crystal  space group  functional  average volume per atom [Å³ per atom]  expt.
ordered PtCoGa1.5Al1.5  Pm, no. 6  PET-OMat-S (machine-learned potential)  15.2  -
Cs3SnPb2I9  P-3m1, no. 164  BLYP+D3  50.3  -
GeSi2N4  Pm  GFN1-xTB (tight binding)  11.8  -
HfSnSe2Te2  P2/m  rVV10  30.6  -
CoNiAl2  P4/mmm, no. 123  PBEsol  11.5  -
TaWMo  Cmmm, no. 65  r2SCAN  16.5  -
InSn  C2/m, no. 12  revPBE  28.2  -
rock-salt ScP  Fm-3m  LDA  17.7  volume 18.74 Å³/atom (diffraction)
tolbachite (copper dichloride)  -  PBE+D3(BJ)  21.7  volume 21.92 Å³/atom (diffraction)
Ge2SbAuTe5  P3m1, no. 156  PET-OMAD-S (machine-learned potential)  26.5  -
PNbS4  I-4  SevenNet-l3i5 (machine-learned potential)  27.9  -
Al2NP  R3m  PBE  15.4  -
ordered K0.5Na1.5Ga3  I4mm, no. 107  PET-MAD-S 1.6 (machine-learned potential)  24.2  -
Sc3BTl  Pm-3m, no. 221  PET-OMat-S (machine-learned potential)  20.7  volume 18.47 Å³/atom (diffraction)
Sb2S2Te  Cm, no. 8  PET-OMat-S+D3(BJ) (machine-learned potential)  26.1  -
ordered ZnGa0.5AlIn0.5O4  C2/m, no. 12  MACE-MPA-0+D3(BJ) (machine-learned potential)  10.7  -